## WCo2Al [Fm-3m], spins ferromagnetic
DFT-LDA results
largest on-site spin moment: 0.648 Bohr magnetons

## PbGeO₂ [P4mm]
PBE0@PBE results
computed bandgap energy: 2.32 eV

## NaCl-type NaBr, P = 1.5 GPa
DFT (PBE) results
volume: 25.9 Å³ per atom
expt.: NaBr (Fm-3m) at ambient pressure: volume 26.65 Å³/atom (305 K, diffraction)

## Sr₂ZrSnO₆ [I4/m], (001) biaxial strain, ε∥ = +2.25%, ε⊥ = 0
DFT (PBEsol) results
computed bandgap energy: 3.83 eV

## HfSnSi2O8 [Pm]
DFT (PBEsol) results
⟨dNN⟩ (Hf site, 6-fold coordination): 2.043 Å

## AlInN2 [Pm]
MS2 results
remark: doubtful: it includes the strain energy of another functional's geometry
formation energy from the elements: -0.41 eV per atom

## TaV₃O₈ [Amm2], +1% [010] uniaxial strain
DFT (PBEsol) results
computed bandgap energy: 0.00 eV

## CSi₂O₆ [C2]
PBEsol+D3(BJ) results
remark: doubtful: it includes the strain energy of another functional's geometry
formation energy from the elements: -2.18 eV per atom